{"formula": "CoAu₂Sr₂O₂S₂", "sg": "I4/mmm", "xc": "DFT (PBEsol)", "remark": "without LO-TO splitting", "highest zone-center phonon [cm⁻¹]": 466}
{"formula": "Zr2WTi3", "sg": "R-3m", "xc": "hybrid DFT (HSE06)", "remark": "without LO-TO splitting", "highest zone-center phonon [cm⁻¹]": 222}
{"formula": "Sn₃CdO₄", "sg": "Amm2", "case": "+1% biaxial strain in the (001) plane", "xc": "rVV10", "remark": "without LO-TO splitting", "highest zone-center phonon [cm⁻¹]": 452}
{"formula": "B3 ZnO", "case": "-0.8% uniaxial strain along [110]", "experiment": "unstrained ZnO (P63mc): highest zone-centre phonon = 551.7 cm⁻¹ (single crystal, 10 K, inelastic neutron scattering)", "xc": "DFT (PBEsol)", "remark": "without LO-TO splitting", "highest zone-center phonon [cm⁻¹]": 392}